Simulation summary

Al₆AsP₂Sb₃ (Cm, No. 8), (010) slab, 6.2 Å thick film
functional: DFT-PBEsol
remark: doubtful
work function Φ: 5.06 eV

CrB-type SrSi (Cmcm), (001) surface, 6.1 Å film
functional: DFT-PBE
work function Φ: 3.00 eV

ZrTe2 (P-3m1), sheet, 1 layer
functional: DFT (LDA)
work function Φ: 5.13 eV

NbP (I41md), (110) surface, 7.1 Å film
functional: DFT-PBEsol
work function Φ: 4.05 eV

TiTaSi₄ (C2/m, No. 12), (110) slab, 3.4 Å thick film
functional: DFT-r2SCAN
work function Φ: 3.92 eV

hexagonal ReB₂, (101̄0) slab, 7.5 Å thick film
functional: DFT-PBE
work function Φ: 4.70 eV

LaSe, slab cut parallel to the (001) plane, thickness of about 9 Å, with substitution of the outermost La by Lu
functional: DFT-PBE
work function Φ: 3.11 eV

L12 Fe₃Ge, (111) slab, 4.1 Å thick film
functional: DFT-PBEsol
work function Φ: 4.83 eV

CuSeS (Pca2₁, No. 29), (100) slab, 9.0 Å thick film
functional: DFT-PBE
work function Φ: 5.12 eV

RuFe₂ (Fmmm, No. 69), (100) slab, 7.2 Å thick film
functional: DFT-PBEsol
work function Φ: 3.74 eV

CaLi₂ (I4/mmm, No. 139), (100) slab, 17.1 Å thick film
functional: PW91
work function Φ: 2.82 eV

face-centered cubic Au, (311) slab, 11.1 Å thick film
functional: DFT-PBE
work function Φ: 5.10 eV
lab value: Au (Fm-3m): work function 5.1 eV (approximate value)

CaPd₂As₂ (I4/mmm, No. 139), (100) slab, 6.4 Å thick film
functional: DFT-PBEsol
work function Φ: 4.12 eV

TiAuCu₂ (P4/mmm, No. 123), (110) slab, 8.9 Å thick film
functional: rVV10
work function Φ: 4.69 eV

CsCl-type YCu, (110) slab, 7.3 Å thick film
functional: PW91
work function Φ: 2.71 eV

L10 PdPt (P4/mmm, No. 123), (101) slab, 9.1 Å thick film
functional: DFT-PBE
work function Φ: 5.45 eV

LiCu₂Cd (P6₃/mmc, No. 194), (101̄0) slab, 7.3 Å thick film
functional: DFT-PBE
work function Φ: 4.21 eV

Zr₂TaC₃ (P3̄m1, No. 164), (101̄0) slab, 5.6 Å thick film
functional: DFT (LDA)
work function Φ: 3.79 eV

TiCo₂Mn (Fm3̄m, No. 225), (110) slab, 8.0 Å thick film
functional: revPBE
remark: doubtful
work function Φ: 3.98 eV

CdI2-type VTe₂, 2D sheet, 3 ML
functional: DFT (LDA)
remark: doubtful
work function Φ: 4.94 eV
lab value: VTe2 (P-3m1): work function 4.7 eV (film, 1 layer, (001) face, 300 K, synchrotron photoemission)

TaNbCN (R3m, No. 160), (112̄0) slab, 9.4 Å thick film
functional: RPBE
work function Φ: 3.69 eV

NiAs-type CrSb, (101̄0) slab, 6.8 Å thick film
functional: WC
work function Φ: 4.77 eV

TiTa (Cmmm, No. 65), (100) slab, 9.7 Å thick film
functional: DFT-PBEsol
work function Φ: 3.57 eV

Nb (Im3̄m, No. 229), (001) slab, 19.6 Å thick film
functional: MS2
work function Φ: 3.69 eV
lab value: work function 4.02 eV (bcc, single crystal, (001) face)

MnP-type PtGe (Pnma, No. 62), (100) slab, 8.7 Å thick film
functional: DFT-PBE
work function Φ: 4.80 eV

InTe, slab cut parallel to the (001) plane, thickness of about 9 Å, with substitution of the outermost In by Ga
functional: DFT-r2SCAN
remark: doubtful
work function Φ: 4.53 eV

γ-ZrH, (101) slab, 8.2 Å thick film
functional: DFT-PBEsol
work function Φ: 3.96 eV

MnP-type PdSi, (001) slab, 9.1 Å thick film
functional: DFT-PBEsol
work function Φ: 4.74 eV

LiRuGa₂ (Fm3̄m, No. 225), (110) slab, 6.4 Å thick film
functional: DFT-PBE
work function Φ: 4.29 eV

Te (Pm3̄m, No. 221), (001) slab, 12.8 Å thick film
functional: DFT (LDA)
work function Φ: 5.01 eV
lab value: Te (phase not stated): work function 4.95 eV (listed as electronic, not thermal, work function)

MoB2, (11-20) film, about 11 Å thick, with Cr for the outermost Mo
functional: DFT-PBEsol
work function Φ: 5.59 eV

AuSe (C2/m, No. 12), (010) slab, 7.5 Å thick film
functional: DFT-PBEsol
work function Φ: 4.99 eV